compound	space group	case	theory	remark	highest optical phonon frequency at Γ [cm⁻¹]	experiment
Ga5Al3N7P	P3m1	-	MACE-MPA-0 (machine-learned potential)	without LO-TO splitting	753	-
BaCu3Si	R3m	-	HSE12s	without LO-TO splitting	303	-
InS	R-3m	+1.5% shear strain between [11-20] and [0001]	DFT-LDA	without LO-TO splitting	301	unstrained InS (Pnnm): highest zone-centre phonon = 317.6 cm⁻¹ (single crystal, 300 K, Raman scattering)
TaRhNi4	F-43m	(001) in-plane biaxial strain of +0.75%	SevenNet-0 (machine-learned potential)	without LO-TO splitting	404	-
In2SnS	R-3m	-	HSE06 hybrid DFT	without LO-TO splitting	127	-
HfSn2S3Se3	R3	in the unit cell of TiSn2S3Se3	r2SCAN+D3(BJ)	without LO-TO splitting	326	-
NiAg3In2	P2/m	-	GGA-PBEsol	without LO-TO splitting	181	-
VNi5	Cmmm	-	PET-OMat-S (machine-learned potential)	without LO-TO splitting	284	-